With DFT-PBEsol, we obtain for Ba4Sn2SO7 in C2/m a bulk modulus B0 of 85 GPa. With HSE06+BSE, we obtain for Sc2Ge2O7 in Fd-3m a binding energy of the first direct exciton of 0.843 eV, a photon energy of the first optically allowed exciton resonance of 5.002 eV and a refractive index at 589 nm including excitonic effects of 2.062. When Sc2Ge2O7 (C2/m) is measured, the refractive index is 1.847. Calculations on ZrTaPt8 in No. 65 with DFT (LDA) yield a formation energy from the elements of -0.38 eV atom⁻¹. Calculations on BeCd2SSe2 in No. 8 with DFT-r2SCAN yield a reciprocal of the direction-averaged inverse hole effective mass of 0.365 m_e, a G_VRH of 23.72 GPa, a Young's modulus (Voigt–Reuss–Hill average) of 63.07 GPa, a Hill-averaged Poisson ratio of 0.329 and a polycrystalline longitudinal sound velocity of 4.300 km s⁻¹. With optB88-vdW, we obtain for TaNbC2 in No. 187 (at 20 GPa) an average volume per atom of 10.6 Å³/atom. With DFT (LDA), we obtain for TiMo3SSe7 in No. 8 a theoretical energy gap of 0.00 eV. Calculations on C10H6S2 in No. 2 (at 0.5 GPa) with r2SCAN+D3(BJ)-ATM yield an average volume per atom of 10.8 Å³/atom. Experimentally, C10H6S2 (P-1) at ambient pressure has a volume of 11.80 Å³/atom (298 K, diffraction). With HSE12, we obtain for AgBiTe in No. 15 an average volume per atom of 30.8 Å³/atom.